Calculated properties

PBE run on RuIr [P-6m2], -1% biaxial strain in the (10-10) plane finished: volume = 14 Å³/atom
r2SCAN+D3(BJ)-ATM run on K5CuSb2 [R-3m], +2.4% biaxial strain in the (0001) plane finished: volume = 36 Å³/atom
MACE-MPA-0 (machine-learned potential) run on MgCdZn8O10 [P3m1], -1% uniaxial strain along [1-100] finished: volume = 13 Å³/atom
AM05 run on ordered Cd0.5Zn0.5F2 [Cmmm], -2% uniaxial strain along [100] finished: volume = 13 Å³/atom
MS2 run on HfTi [Cmmm] finished: volume = 19 Å³/atom
PET-OMAD-S (machine-learned potential) run on W4N3 [I4/mmm], at 2 GPa finished: volume = 11 Å³/atom
PBEsol run on Fe2CoPt3Ni2 [Cmmm] finished: volume = 13 Å³/atom
MACE-MPA-0 (machine-learned potential) run on hydrophilite (calcium chloride), +1% biaxial strain in the (100) plane finished: volume = 29 Å³/atom [observed: unstrained CaCl2 (Pnnm): volume = 28.09 Å³/atom (diffraction)]